DFT results

GGA-PBEsol predicts that Ti3SiO8 (P2/m) (-3.6% biaxial strain in the (001) plane) has a calculated band gap of 1.72 eV.
HSE06 gives CuGaAsBr (I212121) (+2.25% shear strain between [100] and [010]) a calculated minimum direct band gap of 1.131 eV.
RPBE gives LaAl2Ge2 (P-3m1) (remark: doubtful: it includes the strain energy of another functional's geometry) an E_f of -0.44 eV per atom.
GGA-PBE predicts that Nb2CrB2 (P4/mbm) has a length of lattice vector a of 5.960 angstrom and a cell parameter along the c axis of 3.258 angstrom. In the lab, it shows a = 5.925, c = 3.24 Å (powder, experimental cell quoted from ICSD 613529).
GGA-PBE predicts that TiNb3Ru4 (P4/mmm) (-2.4% biaxial strain in the (001) plane) has a mean atomic volume of 15.6 Å^3/atom.
GGA-PBE predicts that Li2TaNbO6 (Amm2) (+4.5% biaxial strain in the (100) plane) (remark: doubtful) has a hole eff. mass (directional harmonic avg.) of 4.211 m_0.
optB88-vdW predicts that GeSi9C4 (Cm) (remark: doubtful: it includes the strain energy of another functional's geometry) has an E_f of 0.20 eV per atom.
PET-MAD-S 1.6+D3(BJ) (machine-learned potential) predicts that D019 Ti3Ga (P63/mmc) has a minimum optical phonon frequency ω_min at the Γ point (imaginary modes negative) of 139.3 1/cm.
PBE+D3(BJ) predicts that BiTe (P-3m1) (+2.4% biaxial strain in the (0001) plane) has a mean atomic volume of 34.4 Å^3/atom. As measured, unstrained BiTe (P-3m1) has a volume of 33.89 Å³/atom (diffraction).
TASK gives KAlO2 (Fd-3m) (on the lattice of RbAlO2) a calculated minimum direct band gap of 5.898 eV.
r²SCAN predicts that FeV4TaO12 (Cmmm) (remark: not the ground state) has an electronic DOS in a window of about ±0.4 eV centered on the Fermi energy of 0.404 states/eV per atom, a spin polarization near EF of 62.45 % and a largest single-site spin moment (m_max) of 3.711 Bohr magnetons.
GGA-PBEsol predicts that SrSc2SnO6 (R32) has a calculated band gap of 1.41 eV.